Calculated properties

Formula, Symmetry, Case, Functional, Remark, Result, measured
Si4Ge3Sn, "Cm, monoclinic", +0.8% [010] uniaxial strain, PET-MAD-S 1.6 (machine-learned potential), -, "energy relative to the unstrained structure 0.515 meV per atom; uniaxial stress (+ tensile, − compressive) 0.895 GPa", -
Hf3GeO8, "Pmmm, orthorhombic", keeping the Hf3WO8 lattice, PBEsol, -, average nearest-neighbor distance 2.133 angstrom; average of the 8 shortest interatomic distances from the Ge site 2.116 angstrom, -
InGaAl2N4, "I-4, tetragonal", -, PBE, -, unit-cell edge length a 4.606 angstrom; c lattice constant 9.126 angstrom; mass density 5.051 g cm⁻³; average nearest-neighbor distance 1.949 angstrom, -
α-Mg3Sb2, -, under biaxial strain of -2% in the (10-10) plane, PBEsol, -, "energy relative to the unstrained structure 4.849 meV per atom; average in-plane normal stress (+ tensile, − compressive) -1.494 GPa", -
Sc2InN3, I4/mmm, -2.25% uniaxial strain along [001], PBE, without LO-TO splitting, highest Γ-point phonon frequency 588 cm-1, -
MgMn6Sn6, "P6/mmm, hexagonal", ↑↓↑↓ spin stacking of (0001) planes, PBE, -, unit-cell edge length a 5.460 angstrom; c lattice constant 8.969 angstrom; mass density 7.645 g cm⁻³; average nearest-neighbor distance 2.763 angstrom, "MgMn6Sn6 (P6/mmm): a = 5.517, c = 9.032 Å (powder, X-ray diffraction)"
FePb2TaO6, "Pmma, orthorhombic", -, LDA, not the ground state; doubtful, density of states within about 0.4 eV of the Fermi energy 0.224 states/eV per atom; spin polarization near E_F -45.70 %, -
GeAsSe, -, "two-dimensional crystal, uniaxial ΔL/L_0 = +1% along the in-plane direction orthogonal to a shortest lattice vector", SevenNet-l3i5 (machine-learned potential), -, energy relative to the unstrained structure 0.256 meV per atom; uniaxial stress (tension positive) 0.188 N/m, -